crystal	symmetry	system	method	remark	result	observed
Zr2VMnGe2	P-4m2	-	r²SCAN	doubtful	volume 17 Å3/atom	-
orthorhombic NTe	No. 63	initial space group Cmcm	DFT-LDA	-	theoretical energy gap 0.0 eV	-
cubic AgNiSn	No. 216	-	GGA-PBEsol	-	formation energy 0.0 eV per atom	-
tetragonal Ir₂NiSn	No. 123	-	r²SCAN	-	DOS near EF (about ±0.2 eV) 0.788 states/eV per atom; average Fermi velocity 3.457 10⁵ m/s; isotropic shear modulus μ (Hill approximation) 107.5 GPa; Hill-averaged Young's modulus 281.9 GPa; C11 377.4 GPa; C12 159.5 GPa	-
LaCoSn6	P4/mmm	at 1 GPa	PBEsol+DMFT	-	maximum dynamically screened moment of a d shell in the paramagnetic state 0.290 μB; maximum equal-time d-shell moment 1.366 μB; quasiparticle mass enhancement 1.155	-
IrCoGe2Si2	R-3m	-	GGA-PBEsol	-	DOS near EF (about ±0.2 eV) 0.365 states/eV per atom	-
Ruddlesden-Popper Ba₂O₄Sn	-	uniaxial strain ε = +2% along [110]	rigid-ion Morse (force field)	-	volume 17 Å3/atom	unstrained Ba2O4Sn (I4/mmm): volume 16.17 Å³/atom (diffraction)
trigonal S₇Se₃Ti₂Zr₃	No. 156	-	rev-vdW-DF2	-	formation energy -1.5 eV per atom	-
monoclinic As₄BGaK₆	No. 5	-	HSE	-	K-site bond distance averaged over the first neighbor shell 3.617 Å	-
cubic CoH₆Rb₃	No. 225	-	mBEEF	-	effective mass of electrons 0.77 m₀	-
cubic Laves phase LaAl2	Fd-3m	-	r²SCAN	-	volume 22 Å3/atom	-
epsilon-Cu₃Sn	No. 59	applied [100]–[010] shear of +2.4%	GGA-PBEsol	-	DOS near EF (about ±0.2 eV) 0.267 states/eV per atom; E_strained − E_unstrained 1.661 meV atom⁻¹; shearing stress 1.540 GPa	-